{"formula": "Hf3ZrN4", "sg": "Pm-3m", "xc": "SevenNet-l3i5 (machine-learned potential)", "shear modulus (Hill average) [GPa]": 119.8, "Young's modulus (Hill average) [GPa]": 311.3, "elastic constant C11 [GPa]": 491.8, "elastic constant C12 [GPa]": 141.5, "elastic constant C44 [GPa]": 92.54, "Poisson's ratio (Hill average)": 0.299}
{"formula": "Pb3ZrHf2O9", "sg": "Pm", "xc": "TPSS", "remark": "doubtful: it includes the strain energy of another functional's geometry", "formation energy [eV per atom]": -2.62}
{"formula": "calcite LuBO3", "sg": "R-3c", "xc": "PBEsol", "static dielectric constant": 12.7}
{"formula": "ScTiO3", "sg": "Pm-3m", "case": "at 4 GPa", "xc": "PBEsol", "lowest optical phonon at the zone centre (negative if imaginary) [cm⁻¹]": -201.1}
{"formula": "antiperovskite Mn3GaC", "sg": "Pm-3m", "case": "fixed Mn3AlC cell", "xc": "PBE", "density of states within about 0.2 eV of the Fermi level [states/eV per atom]": 0.739, "spin polarisation near the Fermi level [%]": -39.42, "largest spin moment on one atom [μB]": 1.375, "expt.": "unstrained Mn3GaC (cubic, Pm-3m): ordered moment = 1.8 μB (for Mn, 4.2 K)"}
{"formula": "MgZnO2", "sg": "P3m1", "xc": "r2SCAN", "electron effective mass [electron masses]": 0.32}
{"formula": "Zr5CrN6", "sg": "Pmmm", "xc": "optB88-vdW", "remark": "doubtful: it includes the strain energy of another functional's geometry", "formation energy [eV per atom]": -1.72}
{"formula": "Al2SeS", "sg": "P3m1", "xc": "PBE+D3(BJ)", "density [g/cm³]": 2.986, "mean distance to the nearest neighbour [Å]": 2.385, "lattice constant a [Å]": 3.641, "mean distance from the Al site to its 4 nearest neighbours [Å]": 2.431}
{"formula": "CoAuCu2Sn4", "sg": "P2/m", "xc": "MACE-MPA-0 (machine-learned potential)", "bulk modulus [GPa]": 78}
{"formula": "HfS2", "sg": "P4_2/nmc", "xc": "HSE06@PBE", "theoretical band gap [eV]": 1.63, "expt.": "HfS2 (CdI2-type layered hexagonal, P-3m1): band gap = 2.01 eV (single crystal, 300 K, optical absorption)"}
{"formula": "Si2N2O", "sg": "Cmc2_1", "case": "+2% (100) biaxial strain, out-of-plane dimension fixed", "xc": "PBEsol", "static dielectric constant": 6.3, "expt.": "unstrained Si2N2O (orthorhombic, Cmc21): static permittivity = 6.1 (ceramic, sintered with Li2O additive)"}
{"formula": "rhombohedral Al4C3", "case": "+1.5% (0001) biaxial strain", "xc": "PET-MAD-S 1.6+D3(BJ) (machine-learned potential)", "remark": "without LO-TO splitting", "highest zone-center phonon [cm⁻¹]": 884, "expt.": "Al4C3 (R-3m): highest zone-centre phonon = 864 cm⁻¹ (the highest of six Raman-active modes, at room temperature, by Raman spectroscopy, on a powder)"}
{"formula": "Mg3P2", "sg": "P-3m1", "case": "+0.5% (0001) biaxial strain", "xc": "PBE0@PBE", "theoretical band gap [eV]": 2.47, "expt.": "unstrained Mg3P2 (Ia-3): band gap = 1.6 eV (approximate value)"}
{"formula": "InGaP2", "sg": "Pmn2_1", "case": "Pm ordering, 50% unlike pairs", "xc": "PBE", "volume [Å³ per atom]": 23.5}
{"formula": "LaAl3O6", "sg": "P3m1", "xc": "PBEsol", "formation energy [eV per atom]": -2.68}
{"formula": "Ni2IrCuAl2", "sg": "P-4m2", "xc": "PBEsol", "density [g/cm³]": 7.939, "mean distance to the nearest neighbour [Å]": 2.430, "lattice constant a [Å]": 4.145, "lattice constant c [Å]": 5.201, "mean distance from the Ir site to its 10 nearest neighbours [Å]": 2.495}